Calculated properties

D022 titanium trialuminide (space group #139), +1.6% uniaxial strain along [001], other dimensions held / DFT (r2SCAN) (remark: without LO-TO splitting) / highest zone-center phonon 359 cm-1
akimotoite (MgSiO3) (space group R-3), at 3 GPa / BLYP / theoretical smallest direct gap 6.553 eV [experimental value: MgSiO3 (enstatite, Pbca) at ambient pressure: band gap 8.8 eV (300 K, normal-incidence specular reflectance)]
epsilon-TiH2 (space group I4/mmm), +3.38% shear strain between [001] and [110] / DFT (r2SCAN) / density of states within about 0.2 eV of the Fermi level 0.310 states/eV per atom / mean Fermi velocity 2.787 10⁵ m/s / Drude plasma energy (mean over directions) 3.279 eV / resistivity times mean free path, ρλ (mean over directions) 15.92 10⁻¹⁶ Ω m² / energy relative to the unstrained cell 0.479 meV/atom / shear stress 0.712 GPa
rhombohedral BAlN2 (space group #166) / DFT (PBEsol) / volume 7 Å³/atom
cristobalite-like germanium diselenide (space group #122) / PET-MAD-S 1.6 (machine-learned potential) / volume 28 Å³/atom
rhombohedral InBPSb (space group #160) / DFT (PBEsol) / theoretical band gap 0.4 eV
cubic ScNi (space group #221) / DFT (PBEsol) (remark: without LO-TO splitting) / highest zone-center phonon 200 cm-1
fluorite-type AuIn2 / DFT (PBE) (remark: without LO-TO splitting) / highest zone-center phonon 106 cm-1
hexagonal chromium disilicide / DFT (PBEsol) (remark: without LO-TO splitting) / highest zone-center phonon 483 cm-1 [experimental value: highest zone-centre phonon 456 cm⁻¹ (the highest Raman-active mode, at 295 K, by Raman spectroscopy, on a single crystal)]
anti-CdI2-type silver subfluoride, -1% uniaxial strain along [1-100] / MACE-MPA-0 (machine-learned potential) / lowest optical phonon at the zone centre (negative if imaginary) 77.98 cm⁻¹
face-centered tetragonal indium, +0.5% biaxial strain in the (110) plane / DFT (PBEsol) / lattice constant a 3.375 Å / lattice constant c 4.514 Å / density 7.415 g/cm³ / mean distance to the nearest neighbour 3.276 Å / shortest distance from In to its first shell of neighbours 3.276 Å / longest distance from In to its first shell of neighbours 3.375 Å [experimental value: unstrained In (A6, I4/mmm): a = 4.594 Å (293 K); unstrained In (face-centred tetragonal, I4/mmm): density 7.3 g/cm³ (293.2 K)]
orthorhombic KSn (space group #63) / DFT (PBEsol) / density of states within about 0.2 eV of the Fermi level 0.462 states/eV per atom / Drude plasma energy (mean over directions) 2.510 eV / resistivity times mean free path, ρλ (mean over directions) 37.82 10⁻¹⁶ Ω m²
trigonal Al3N2As (space group #156), on the lattice of Al3N2P / DFT (PBEsol) / resistivity times mean free path, ρλ (along c) 29.96 10⁻¹⁶ Ω m²
double perovskite cesium sodium bismuth chloride / DFT (PBEsol) / lowest optical phonon at the zone centre (negative if imaginary) -33.23 cm⁻¹
rhombohedral germanium carbide (GeC) (space group #166), +2.4% uniaxial strain along [0001] / GFN1-xTB (tight binding) / hole mass (harmonic mean over directions) 0.226 m_e / energy relative to the unstrained cell 7.255 meV/atom / uniaxial stress, positive in tension 7.266 GPa
tetragonal ordered Sc0.5Al0.5N (space group #129) / DFT (PBEsol) / volume 10 Å³/atom